Calculations on ThRu2Al10 (Cmcm) with r²SCAN yield an atomic volume of 16 A^3/atom.
Calculations on Hf3ZrO8 (I-42m) with r²SCAN yield an atomic volume of 11 A^3/atom.
Calculations on Li2BeSiS4 (Pc, #7) with r²SCAN+rVV10 yield an atomic volume of 18 A^3/atom.
Calculations on Sc5AsS4 (Immm, #71) with r²SCAN yield an atomic volume of 18 A^3/atom.
With r²SCAN, we obtain for A-type yttria an atomic volume of 14 A^3/atom. Experimentally, Y2O3 (Ia-3) has a volume of 14.81 Å³/atom (diffraction).
With r²SCAN+U, we obtain for chromium niobate (C2/m, #12) an atomic volume of 13 A^3/atom.
With r²SCAN+rVV10, we obtain for ZnAlSbTe (Pmn2_1, #31) an atomic volume of 29 A^3/atom.
Calculations on Cd3GaO4 (I-42m, #121) with r²SCAN yield an atomic volume of 15 A^3/atom.
Calculations on LiTb2Bi4 (P-4m2, #115) with r²SCAN+rVV10 yield an atomic volume of 28 A^3/atom.
Calculations on Sc3Ga5O12 (Ia-3d, #230) with r²SCAN yield an atomic volume of 11 A^3/atom.
With r²SCAN+U, we obtain for Cu5MgO8 (I-4m2, #119) an atomic volume of 10 A^3/atom.
With r²SCAN, we obtain for Ni3Hg2S2 (R-3m, #166) an atomic volume of 17 A^3/atom.
With r²SCAN, we obtain for Th5Rh2 (C2/c, #15) an atomic volume of 28 A^3/atom.
With HSE06, we obtain for BaPbTeO6 (P312) an atomic volume of 17 A^3/atom.
Calculations on magnesium orthogermanate (C2/m, #12) with r²SCAN yield an atomic volume of 11 A^3/atom. Measurements on Mg2GeO4 (Fd-3m) find a volume of 10.01 Å³/atom (diffraction).
Calculations on Ga4GeSb2Se (I-42m, #121) with r²SCAN yield an atomic volume of 26 A^3/atom.
Calculations on Ag2MnGeS4 (I-4, #82) with r²SCAN yield an atomic volume of 22 A^3/atom.
Calculations on Mg2ZnO3 (P-3m1) with r²SCAN yield an atomic volume of 9 A^3/atom.
Calculations on ScRhTe (F-43m, #216) with r²SCAN yield an atomic volume of 21 A^3/atom.
With r²SCAN+U, we obtain for Mg2Ni3O5 (Immm, #71) an atomic volume of 9 A^3/atom.
Calculations on ordered Mg0.25Zn0.75Te (I-42m, #121) with HSE06 yield an atomic volume of 30 A^3/atom.
With HSE06, we obtain for K4Hf5O12 (P-3m1, #164) an atomic volume of 14 A^3/atom.
With r²SCAN, we obtain for lanthanum orthoantimonate (P2_1/c, #14) (nonmagnetic calculation) an atomic volume of 19 A^3/atom.
With r²SCAN, we obtain for EuGe2-type calcium disilicide an atomic volume of 21 A^3/atom. In experiments on CaSi2 (P-3m1), the volume is 22.25 Å³/atom (diffraction).